Computed values

Formula & Space group & Case & Functional & Remark & Result & expt. \\
\hline
monoclinic Ga$_{4}$O$_{7}$Sr & #15 & uniaxial strain ∥ [001]: +1.6% & r2SCAN+D4 & - & volume 14.2 Å³/atom & unstrained Ga4O7Sr (C2/c): volume 14.11 Å³/atom (diffraction) \\
tetragonal Ge$_{2}$TaTi$_{3}$ & #107 & - & HSE06 & - & formation energy -0.57 eV/atom & - \\
tetragonal HfPd$_{2}$Pt & #123 & - & PBEsol & without LO-TO splitting & highest zone-center phonon frequency 202 cm-1 & - \\
CdZn4SeTe4 & R3m & -1.2% biaxial strain in the (10-10) plane & PET-MAD-S 1.6 (machine-learned potential) & without LO-TO splitting & highest zone-center phonon frequency 225 cm-1 & - \\
Sn3Ge11 & R3m & - & PBEsol & without LO-TO splitting & highest zone-center phonon frequency 273 cm-1 & - \\
monoclinic Ge$_{2}$O$_{3}$S & #8 & - & HSE06 & doubtful: it includes the strain energy of another functional's geometry & energy of mixing from GeS2 and GeO2 in the P63mc structure 122.8 meV/atom & - \\
tetragonal Hf$_{2}$La$_{2}$O$_{5}$Se$_{2}$ & #139 & - & HSE06 & - & theoretical smallest direct gap 2.812 eV & - \\
tetragonal Mg$_{2}$Pt$_{2}$Y & #139 & - & r2SCAN & - & formation energy -0.94 eV/atom & - \\
cubic HfIrSn & #216 & - & r2SCAN & - & lattice constant a 6.326 Å; density 12.84 g/cm³; mean distance to the nearest neighbour 2.739 Å & - \\
tetragonal AlHg$_{2}$LiSe$_{4}$ & #82 & - & PET-MAD-S 1.6+D3(BJ) (machine-learned potential) & without LO-TO splitting & highest zone-center phonon frequency 373 cm-1 & - \\
CoIn & Pm-3m & - & r2SCAN & - & density of states within about 0.2 eV of the Fermi level 0.608 states/eV per atom; mean Fermi velocity 5.289 10⁵ m/s; spin polarisation near the Fermi level -30.05 %; largest spin moment on one atom 0.923 μB & - \\
triclinic Ag$_{2}$In$_{2}$SSe$_{5}$Zn$_{2}$ & #1 & - & PBEsol & doubtful: it relaxed to a cell whose proportions differ from the given one's by over 8% & shear modulus (Hill average) 18.40 GPa; Young's modulus (Hill average) 49.92 GPa; highest zone-centre vibration of the computed cell 294.8 cm⁻¹; energy of mixing from AgZnInS3 and AgZnInSe3 in the Cm structure 3.407 meV/atom; Poisson's ratio (Hill average) 0.357; longitudinal speed of sound in a polycrystal 3.853 km/s & - \\